Ag3RuO4 (P4122) | r²SCAN | volume per atom 13.3 Å³ per atom; vs experiment: volume = 13.28 Å³/atom (293 K, diffraction)
Bi3In3S8 (R-3m, No. 166) | r2SCAN with spin–orbit coupling (remark: The undoped crystal's own electrons and holes change the coefficient by 10 μV/K or more up to 10²¹ per cm³ at 300 K, up to 10²¹ at 600 K and up to 10²¹ at 900 K, and the second set's often at heavier doping and lower temperature too. Those values, of which some even have their sign reversed, hang on the overlap, and on giving electrons and holes the same relaxation time. r2SCAN can close a real gap. HSE06 gives these bands no gap) | S (undoped, τ ∝ 1/DOS, 300 K) 18 μV/K | S (undoped, τ ∝ 1/DOS, 600 K) 29 μV/K | S (undoped, τ ∝ 1/DOS, 900 K) 36 μV/K